Computed values

- Be$_2$F$_3$I [No. 8], +1.5% strain applied along the [010] axis: r²SCAN+D3(BJ) V/N 18.8 Å³ per atom
- Mo3Ga2 [P4/mbm], on the lattice of Mo3Al2: r2SCAN reflectance R at λ = 589 nm 46.18 %, n(589 nm) 3.506, extinction coefficient at 589 nm 2.398, n(193 nm) 1.431, extinction coefficient at 193 nm 1.783
- Pd$_2$Pt$_3$Rh [No. 123]: TPSS calculated band gap 0.00 eV
- L12 Cu$_3$Pt, +3% strain applied along the [110] axis: LDA (VWN) (remark: doubtful) average v$_F$ 5.282 10⁵ m/s
- NpPSe [No. 129]: PBEsol net magnetization 1.13 μ_B/atom
- Ca2Ag2AlSn3 [Cm], at 0.5 GPa: r²SCAN+SOC V/N 23.6 Å³ per atom
- ScMgNO [No. 57], at 3 GPa: LAK calculated band gap 2.14 eV
- Ga2Te3, sheet, on the lattice of Sb2Te3: PBEsol calculated band gap 0.00 eV
- Lu$_2$AsTe [No. 164]: HSE06 calculated band gap 0.00 eV
- Ni$_3$CuPt$_6$Ru$_6$ [No. 42]: SevenNet-l3i5 (machine-learned potential) V/N 13.9 Å³ per atom
- AlNdSi$_2$ [No. 164], +1.6% (0001) biaxial strain: HSE06 average DOS within approximately ±0.2 eV of the Fermi level 0.279 states/eV per atom, spin polarization near E$_F$ 6.06 %, highest spin moment of any atom 3.054 μB, energy relative to the unstrained structure 5.065 meV per atom, half-trace of the in-plane stress tensor (compression negative) 2.471 GPa
- GaCoSrO$_6$ [No. 162]: r2SCAN volumetric mass density 4.510 g/cc, mean nearest-neighbor separation 1.948 Å, a 4.901 Å, lattice parameter c 11.05 Å
- Cr3Si-type Nb$_3$Sb, -1% strain applied along the [001] axis: r2SCAN V/N 18.3 Å³ per atom [experiment: unstrained Nb3Sb (Pm-3n): volume 18.24 Å³/atom (diffraction)]
- WHfO$_4$ [No. 129]: PET-OMat-S (machine-learned potential) frequency of the lowest Γ-point optical mode (negative values denote imaginary frequencies) 87.44 cm^-1
- Ni$_3$IrTi$_4$ [No. 166], +1.6% equibiaxial strain in (0001), other strain components zero: HSE03 average DOS within approximately ±0.2 eV of the Fermi level 0.939 states/eV per atom, energy relative to the unstrained structure 8.907 meV per atom, half-trace of the in-plane stress tensor (compression negative) 6.203 GPa
- Pb$_3$MgS$_4$ [No. 12], -1% (001) biaxial strain: HSE06 electron band mass 0.25 m₀
- Zr12AlGaO2 [R-3], +0.5% biaxial strain in the (0001) plane: r2SCAN a 8.518 Å, lattice parameter c 15.18 Å, volumetric mass density 6.388 g/cc, mean nearest-neighbor separation 2.376 Å, shortest center-to-vertex distance in the O coordination polyhedron 2.274 Å, first-shell O bond distance (max.) 2.277 Å
- Ni$_2$YP$_2$ [No. 70], keeping the YNi$_2$B$_2$ lattice: HSE06 average DOS within approximately ±0.2 eV of the Fermi level 0.226 states/eV per atom
- UCs$_2$O$_4$ [No. 65]: r2SCAN V/N 27.0 Å³ per atom
- BeCd$_3$Se$_4$ [No. 160]: HSE06 stiffness matrix element C13 38.54 GPa, stiffness matrix element C33 108.6 GPa, stiffness matrix element C44 16.32 GPa, Poisson's ratio ν$_H$ in the Hill approximation 0.357, speed of sound (longitudinal, polycrystalline) 3.793 km/s, polycrystalline transverse sound velocity 1.790 km/s
- Au$_2$PdF$_5$ [No. 12], -1% strain applied along the [100] axis: r²SCAN+D3(BJ) (remark: doubtful) b lattice parameter 10.40 Å, shortest center-to-vertex distance in the Au coordination polyhedron 2.073 Å, first-shell Au bond distance (max.) 2.073 Å
- Pt$_2$VS$_2$Se$_4$ [No. 156], spin-polarized, FM: r²SCAN-L average DOS within approximately ±0.4 eV of the Fermi level 0.350 states/eV per atom, spin polarization near E$_F$ 68.77 %, highest spin moment of any atom 1.435 μB
- Ti$_3$Si$_2$O [No. 12]: PBEsol frequency of the lowest Γ-point optical mode (negative values denote imaginary frequencies) -131.5 cm^-1
- Ni$_5$Co [No. 123]: r²SCAN-L average DOS within approximately ±0.2 eV of the Fermi level 1.226 states/eV per atom, spin polarization near E$_F$ -74.87 %, highest spin moment of any atom 1.733 μB